Calculated properties

PET-OMat-S (machine-learned potential) run on BeCd4Se2Te3 (Imm2, orthorhombic) finished: E_form = -0.5 eV atom⁻¹
DFT (r2SCAN) run on Cu4NiPd (P4/mmm, tetragonal) (remark: doubtful) finished: electron-phonon mass enhancement parameter λ = 0.116
PET-MAD-S 1.6 (machine-learned potential) run on ZnBaAsF (P4/nmm, tetragonal) finished: E_form = -2.1 eV atom⁻¹
DFT (r2SCAN) run on SnCuLaS3 (P21/m, monoclinic) (remark: doubtful: it relaxed to a cell whose proportions differ from the given one's by over 8%; without LO-TO splitting) finished: highest phonon wavenumber at q = 0 (without LO–TO splitting) = 301 cm⁻¹
PET-OMat-S (machine-learned potential) run on InRh3Mg2 (Cmmm, orthorhombic), -0.75% uniaxial strain along [100] finished: lowest optical-branch frequency at the BZ center (negative for an imaginary mode) = 76.49 cm⁻¹
mBEEF run on SnCuSb2 (Cmmm, orthorhombic) finished: E_form = 0.1 eV atom⁻¹
hybrid DFT (HSE06) run on Al2NP (R3m, rhombohedral), -4.5% biaxial strain in the (0001) plane finished: V/N = 14 Å3/atom
DFT-PBEsol run on ZnCN2 (R-3m) finished: elastic stiffness constant C33 = 414.6 GPa, elastic stiffness constant C44 = 10.09 GPa, Voigt-Reuss-Hill Poisson ratio ν_VRH = 0.380
hybrid DFT (HSE06) run on TiNiCuSi2 (I-4m2) finished: V/N = 13 Å3/atom
hybrid DFT (HSE06) run on Cd5Se3Te2 (R3m), +1.5% uniaxial strain along [0001], other dimensions held finished: theoretical minimum direct band gap = 0.915 eV, total energy per atom referenced to zero strain = 1.648 meV atom⁻¹, longitudinal stress in uniaxial tension (+) or compression (−) = 1.114 GPa [experimental value: CdSe0.6Te0.4 (hexagonal, P63mc): band gap = 1.55 eV (film, optical absorption)]
rVV10 run on N2S3O (Cc, monoclinic), at 2 GPa finished: lowest optical-branch frequency at the BZ center (negative for an imaginary mode) = 73.69 cm⁻¹
PET-OMat-S (machine-learned potential) run on AgCu2Ir3Sc6 (Immm, orthorhombic) finished: G_VRH = 44.72 GPa, VRH-averaged elastic modulus E = 119.5 GPa, maximum phonon frequency at Γ (simulation cell) = 275.5 cm⁻¹, ΔE_mix vs. Fm-3m Sc2IrCu and Fm-3m Sc2IrAg = 0.309 meV atom⁻¹, Voigt-Reuss-Hill Poisson ratio ν_VRH = 0.336, aggregate compressional wave velocity VP = 4.595 km s⁻¹
PET-OMAD-S (machine-learned potential) run on ordered Cd0.5Hg0.5S (R3m, rhombohedral) finished: lowest optical-branch frequency at the BZ center (negative for an imaginary mode) = 20.54 cm⁻¹
hybrid DFT (HSE06) run on VPdGe (P-62m) (remark: not the ground state) finished: total magnetic moment per atom = 0.8 μB per atom
PET-OMAD-S (machine-learned potential) run on famatinite-type In3GaAs4 (I-42m) finished: bulk elastic modulus = 55 GPa
hybrid DFT (HSE06) run on Pb4MgSe5 (R3m, rhombohedral) finished: theoretical bandgap = 1.2 eV
MACE-MPA-0 (machine-learned potential) run on Hf3ON (R3m, rhombohedral) finished: E_form = -1.8 eV atom⁻¹
SevenNet-l3i5 (machine-learned potential) run on ordered Cs0.5Rb1.5S (P-4m2, tetragonal) finished: elastic stiffness constant C44 = 3.71 GPa, Voigt-Reuss-Hill Poisson ratio ν_VRH = 0.327, aggregate compressional wave velocity VP = 2.715 km s⁻¹, shear sound speed (polycrystalline) = 1.376 km s⁻¹, ΘD (elastic) = 131.9 K
HLE16 run on PtNa2I6 (R-3, rhombohedral), -3% uniaxial strain along [11-20] finished: theoretical bandgap = 1.0 eV
MGGAC run on MgZr2ScN (P4/mmm, tetragonal), +2.4% biaxial strain in the (001) plane finished: electronic density of states near the Fermi level (within about 0.2 eV) = 0.475 states/eV per atom
DFT (r2SCAN) run on PdMoTi2 (Fm-3m, cubic) finished: a-axis length = 6.271 Å, density ρ = 8.027 g/cm³, mean nearest-neighbour (NN) spacing = 2.716 Å
DFT (r2SCAN) run on Ga2PN (Pmc21, orthorhombic) finished: directionally averaged lattice thermal conductivity κL at 300 K = 59.37 W m-1 K-1, isotropic average of the lattice thermal conductivity tensor at 300 K in the absence of isotopic disorder = 61.39 W m-1 K-1
hybrid DFT (HSE06) run on TiV2MoN4 (P3m1) finished: E_form = -1.1 eV atom⁻¹
r2SCAN+D3(BJ) run on Zr2TiSnS6Se2 (Cm) finished: average distance from Ti to its 6 nearest neighbors = 2.526 Å, average distance from Sn to its 6 nearest neighbors = 2.626 Å
MACE-MPA-0 (machine-learned potential) run on B3NP2 (Imm2, orthorhombic) finished: G_VRH = 99.67 GPa, VRH-averaged elastic modulus E = 252.8 GPa, Voigt-Reuss-Hill Poisson ratio ν_VRH = 0.268, Vickers hardness predicted by an empirical model = 15.05 GPa, aggregate compressional wave velocity VP = 10.28 km s⁻¹, shear sound speed (polycrystalline) = 5.787 km s⁻¹
DFT-PBEsol run on GaBr2I (P63/mmc, hexagonal) (remark: doubtful) finished: static k value = 15
hybrid DFT (HSE06) run on Pt2AgB (Cmmm) finished: theoretical bandgap = 0.0 eV
DFT (r2SCAN) run on ordered Mg0.2Cd0.8S (I-4m2, tetragonal) finished: harmonic mean of the directional hole effective masses = 0.467 m_e
DFT-PBEsol run on Mo3TaNb2 (P4mm, tetragonal) finished: bulk elastic modulus = 234 GPa
HISS run on Mg2PdNi (P4/mmm) finished: theoretical bandgap = 0.0 eV
DFT-PBEsol run on Cu3Ni2Pt (P-6m2, hexagonal) finished: E_form = 0.0 eV atom⁻¹
PET-OMat-S (machine-learned potential) run on TaW3CN3 (Pmm2) finished: lowest optical-branch frequency at the BZ center (negative for an imaginary mode) = 94.01 cm⁻¹